Computed values

Compound	Space group	Case	measured	Method	Remark	Result
orthorhombic Ge5Si4Zr	Imm2, #44	-	-	SevenNet-0 (machine-learned potential)	-	formation energy from the elements 0.11 eV atom⁻¹
rock-salt SnTe	-	-	longitudinal speed of sound = 3005 m/s, transverse speed of sound = 1838 m/s, Debye temperature = 132 K (cubic)	vdW-DF-cx	-	polycrystalline longitudinal sound velocity 3.515 km/s; vt (polycrystal) 2.040 km/s; ΘD (elastic) 211.8 K
monoclinic Al3BN6Y2	Cm, #8	-	-	DFT-LDA	doubtful	electron band mass 1.08 m₀
monoclinic MnPS3	C2/m, #12	under uniaxial strain of +1.5% in the [010] direction	unstrained MnPS3 (C2/m): ordered moment = 4.43 μB (for Mn, by neutron diffraction)	rev-vdW-DF2	-	largest local magnetic moment (spin contribution) 4.164 Bohr magnetons; strain energy per atom 1.118 meV/atom; uniaxial stress (tension positive) 1.265 GPa